Computed values

NiSi2 in Fm-3m; GFN1-xTB (tight binding) (remark: without LO-TO splitting); ω_max(Γ) 184 cm⁻¹
NaTl-type InNa, biaxial ε∥ = +2.4%, (001) plane; r2SCAN meta-GGA (remark: without LO-TO splitting); ω_max(Γ) 172 cm⁻¹
Al₂WHf₃C₂ in P3m1, trigonal; r2SCAN meta-GGA (remark: without LO-TO splitting); ω_max(Γ) 628 cm⁻¹
AgI in Fm-3m; DFT (PBEsol) (remark: without LO-TO splitting); ω_max(Γ) 67 cm⁻¹ [measured: AgI (P63mc): highest zone-centre phonon = 112 cm⁻¹ (nanostructure, Raman scattering)]
MnP-type PtGe; DFT (PBEsol) (remark: without LO-TO splitting); ω_max(Γ) 251 cm⁻¹
InBAs2 in P-4m2; DFT (PBEsol) (remark: without LO-TO splitting); ω_max(Γ) 572 cm⁻¹
AlCuSe₂ in R-3m, rhombohedral; DFT (PBEsol) (remark: without LO-TO splitting); ω_max(Γ) 373 cm⁻¹
YAlN2 in P3m1; PET-OMat-S (machine-learned potential) (remark: without LO-TO splitting); ω_max(Γ) 690 cm⁻¹
CdCu in P4/mmm, tetragonal; DFT (PBEsol) (remark: without LO-TO splitting); ω_max(Γ) 175 cm⁻¹
Al₆WTi in P4/mmm, tetragonal; EAM (force field) (remark: doubtful: it relaxed to a cell whose proportions differ from the given one's by over 8%; without LO-TO splitting); ω_max(Γ) 286 cm⁻¹
Al₂ZnO₄ spinel in Fd-3m, cubic, uniaxially strained by +0.8% along [001]; DFT (PBEsol) (remark: without LO-TO splitting); ω_max(Γ) 752 cm⁻¹ [measured: unstrained Al2ZnO4 (Fd-3m): highest zone-centre phonon = 758 cm⁻¹ (single crystal, Raman)]
RbO₃Br in R3m, rhombohedral; DFT (PBEsol) (remark: without LO-TO splitting); ω_max(Γ) 772 cm⁻¹
cuprite Cu₂O, uniaxially strained by +1.5% along [001]; rigid-ion Morse (force field) (remark: without LO-TO splitting); ω_max(Γ) 716 cm⁻¹ [measured: unstrained Cu2O (Pn-3m): highest zone-centre phonon = 637 cm⁻¹ (Γ4- (Γ15-) mode)]
GaInNSb in R3m, rhombohedral; MACE-MPA-0 (machine-learned potential) (remark: without LO-TO splitting); ω_max(Γ) 465 cm⁻¹
B1 TiC, pressure: 12 GPa; DFT (PBE) (remark: without LO-TO splitting); ω_max(Γ) 561 cm⁻¹
InCuPt₂ in P4/mmm, tetragonal; DFT (PBEsol) (remark: without LO-TO splitting); ω_max(Γ) 198 cm⁻¹
rock-salt NaBr, pressure: 1 GPa; DFT (PBEsol) (remark: without LO-TO splitting); ω_max(Γ) 153 cm⁻¹ [measured: NaBr (Fm-3m): highest zone-centre phonon = 135 cm⁻¹ (film, far-infrared transmission)]
Zn₅Ca in P6/mmm, hexagonal; DFT (PBEsol) (remark: without LO-TO splitting); ω_max(Γ) 240 cm⁻¹
SnPb₂S₃ in I4/mmm, tetragonal; DFT (PBEsol) (remark: without LO-TO splitting); ω_max(Γ) 200 cm⁻¹
cubic ReO₃; DFT (PBE) (remark: without LO-TO splitting); ω_max(Γ) 703 cm⁻¹
AgIn in P-6m2; PBE+D3(BJ) (remark: without LO-TO splitting); ω_max(Γ) 162 cm⁻¹
NiMoWAl in F-43m, cubic; DFT-LDA (remark: without LO-TO splitting); ω_max(Γ) 318 cm⁻¹
layered RhLiO₂; DFT (PBEsol) (remark: without LO-TO splitting); ω_max(Γ) 506 cm⁻¹
GaCaSiH in P3m1, trigonal, biaxial ε∥ = -3%, (0001) plane; MACE-MPA-0 (machine-learned potential) (remark: without LO-TO splitting); ω_max(Γ) 1168 cm⁻¹
w-BAs; DFT (PBEsol) (remark: without LO-TO splitting); ω_max(Γ) 702 cm⁻¹ [measured: BAs (zinc blende, F-43m): highest zone-centre phonon = 697.7 cm⁻¹ (single crystal, Raman spectroscopy)]
Ca2Ge in Fm-3m; DFT (PBEsol) (remark: without LO-TO splitting); ω_max(Γ) 191 cm⁻¹
Ru₂TiTa in P4/mmm, tetragonal; DFT (PBEsol) (remark: without LO-TO splitting); ω_max(Γ) 276 cm⁻¹
SnLi₂ in P6₃/mmc, hexagonal; DFT (PBEsol) (remark: without LO-TO splitting); ω_max(Γ) 362 cm⁻¹
fluorite-type Ga₂Au, uniaxially strained by +2.4% along [001]; r2SCAN meta-GGA (remark: without LO-TO splitting); ω_max(Γ) 152 cm⁻¹
PdK₂Br₄ in P4/mmm, tetragonal, uniaxially strained by +3% along [001]; DFT (PBEsol) (remark: without LO-TO splitting); ω_max(Γ) 259 cm⁻¹ [measured: unstrained PdK2Br4 (P4/mmm): highest zone-centre phonon = 260 cm⁻¹ (vibrational spectroscopy)]
Ru₂YSi₂ in I4/mmm, tetragonal; DFT (PBEsol) (remark: without LO-TO splitting); ω_max(Γ) 403 cm⁻¹
ZnMgO₂ in P3m1, trigonal, uniaxially strained by +4.5% along [0001]; DFT (PBEsol) (remark: without LO-TO splitting); ω_max(Γ) 521 cm⁻¹